Compound  Symmetry  System  Theory  Result  observed
RuNiSi4  P4/mmm  -  DFT (PBE)  lattice parameter a 3.872 angstrom; unit cell dimension c 5.704 angstrom  -
AlInGa₂S₆  R3, No. 146  -  DFT (PBEsol)  lattice parameter a 6.212 angstrom; unit cell dimension c 16.79 angstrom  -
Ga₃Al₃As₅Sb  P3m1, No. 156  Ge_Ga center (site 3 of 3), 16.7% Ge doping  DFT (PBE)  lattice parameter a 4.141 angstrom; unit cell dimension c 20.23 angstrom; average distance from the dopant site to its 4 nearest neighbors 2.563 angstrom; relative variation of the volume per atom 0.849 %  -
CuGaO₂ (copper(I) gallium oxide)  R3m, No. 160  -  rev-vdW-DF2  lattice parameter a 3.104 angstrom; unit cell dimension c 33.92 angstrom; density ρ 5.817 g/cm³; mean NN distance 1.902 angstrom; mean interlayer distance 11.31 angstrom  CuGaO2 (R-3m): density = 6.034 g/cm³ (X-ray)
Mg₃ZnO₄  P2/m, No. 10  Al_Zn center, substituted fraction x = 1/4  r2SCAN meta-GGA  lattice parameter a 5.182 angstrom; lattice constant b 2.998 angstrom; unit cell dimension c 9.939 angstrom; average distance from the dopant site to its 6 nearest neighbors 1.959 angstrom; relative variation of the volume per atom 1.016 %  -
Si6C5Ge  Cm  -  DFT (PBE)  lattice parameter a 10.85 angstrom; lattice constant b 3.196 angstrom; unit cell dimension c 9.531 angstrom  -
MnNiGe  P63/mmc  Al substituting for Ge, under -2% of biaxial strain in the (0001) plane (on the ordered crystal's own axes), 16.7% Al  DFT (PBE)  lattice parameter a 4.003 angstrom; unit cell dimension c 5.298 angstrom; average distance from the dopant site to its 3 nearest neighbors 2.322 angstrom; relative variation of the volume per atom -0.391 %  -
Ta₅Nb₂C₇  C2/m, No. 12  N_C center (site 2 of 4), 14.3% N doping  DFT (PBEsol)  lattice parameter a 9.931 angstrom; lattice constant b 4.427 angstrom; unit cell dimension c 7.024 angstrom; average distance from the dopant site to its 6 nearest neighbors 2.249 angstrom; relative variation of the volume per atom -0.524 %  -
WMoSi₄  Cmmm, No. 65  -  DFT (PBEsol)  lattice parameter a 4.522 angstrom; lattice constant b 7.822 angstrom; unit cell dimension c 4.524 angstrom; density ρ 8.139 g/cm³; mean NN distance 2.591 angstrom; shortest interatomic contact 2.583 angstrom  -
LaPd2Sb2  P4/nmm  K substituting for La, 1 in 6  DFT-LDA  lattice parameter a 4.600 angstrom; unit cell dimension c 10.38 angstrom; average distance from the dopant site to its 18 nearest neighbors 3.553 angstrom; relative variation of the volume per atom 0.414 %  -
Ge (germanium)  I4₁/amd, No. 141  biaxially strained by +1% in the (001) plane  DFT (PBEsol)  lattice parameter a 4.062 angstrom; unit cell dimension c 5.641 angstrom  -
zinc-blende ZnS  F-43m  Se substituting for S, 1 in 16  r2SCAN meta-GGA  lattice parameter a 5.402 angstrom; average distance from the dopant site to its 4 nearest neighbors 2.426 angstrom; relative variation of the volume per atom 0.942 %  -
CoTi  Pm-3m, No. 221  -  DFT (PBEsol)  lattice parameter a 2.933 angstrom; density ρ 7.026 g/cm³; mean NN distance 2.540 angstrom; shortest interatomic contact 2.540 angstrom  a = 2.988 Å (cubic)
TiNbRu₄Al₂  R-3m, No. 166  Zn_Al center, 25% Zn doping  DFT-LDA  lattice parameter a 4.270 angstrom; unit cell dimension c 20.89 angstrom; average distance from the dopant site to its 8 nearest neighbors 2.622 angstrom; relative variation of the volume per atom -0.162 %  -
TiNiSi₄  R-3m, No. 166  -  DFT (PBEsol)  lattice parameter a 3.646 angstrom; unit cell dimension c 22.67 angstrom; density ρ 4.177 g/cm³; mean NN distance 2.356 angstrom; shortest interatomic contact 2.287 angstrom  -
InAlN₂  P3m1, No. 156  -  DFT (PBEsol)  lattice parameter a 3.304 angstrom; unit cell dimension c 5.442 angstrom  -
ZrSSe  P3m1, No. 156  -  PBE+D3(BJ)  lattice parameter a 3.687 angstrom; unit cell dimension c 5.884 angstrom; density ρ 4.847 g/cm³; mean NN distance 2.598 angstrom; mean interlayer distance 5.884 angstrom  -
GeSb2S2Te2  R3m  -  rev-vdW-DF2  lattice parameter a 4.069 angstrom; unit cell dimension c 39.69 angstrom; density ρ 5.563 g/cm³; mean NN distance 2.811 angstrom; mean interlayer distance 13.23 angstrom  -
GeSSe  P3m1  -  PBE+D3(BJ)  lattice parameter a 3.505 angstrom; unit cell dimension c 5.830 angstrom; density ρ 4.918 g/cm³; mean NN distance 2.479 angstrom; mean interlayer distance 5.830 angstrom  GeSSe (α): density = 4 g/cm³
rutile manganous fluoride  -  Ni_Mn center, substituted fraction x = 1/8  r2SCAN meta-GGA  lattice parameter a 4.841 angstrom; unit cell dimension c 3.263 angstrom; average distance from the dopant site to its 6 nearest neighbors 2.025 angstrom; relative variation of the volume per atom -2.117 %  -
ZnP₂O₆ (zinc metaphosphate)  C2/c, No. 15  -  DFT (PBE)  lattice parameter a 9.969 angstrom; lattice constant b 9.115 angstrom; unit cell dimension c 5.047 angstrom; density ρ 3.424 g/cm³; mean NN distance 1.593 angstrom; conventional unit cell angle β 109.2 deg  a = 9.734, b = 8.889, c = 4.963 Å (diffraction structure determination, on the paper's own axes); ZnP2O6 (amorphous): density = 2.88 g/cm³ (melt-quenched glass)
zinc-blende ZnTe  -  As_Te center, substituted fraction x = 1/16  r2SCAN meta-GGA  lattice parameter a 6.077 angstrom; average distance from the dopant site to its 4 nearest neighbors 2.408 angstrom; relative variation of the volume per atom -1.801 %  -
SnPtS₂Se₂  P3m1, No. 156  Bi_Se center (site 1 of 2), substituted fraction x = 1/8  rev-vdW-DF2  lattice parameter a 3.680 angstrom; unit cell dimension c 11.67 angstrom; average distance from the dopant site to its 3 nearest neighbors 3.070 angstrom; relative variation of the volume per atom 1.615 %  -
famatinite-type Cu₃AsSe₄  -  Zn_Cu center (site 1 of 2), substituted fraction x = 1/12  DFT (PBEsol)  lattice parameter a 5.563 angstrom; unit cell dimension c 11.02 angstrom; average distance from the dopant site to its 4 nearest neighbors 2.441 angstrom; relative variation of the volume per atom 1.216 %  -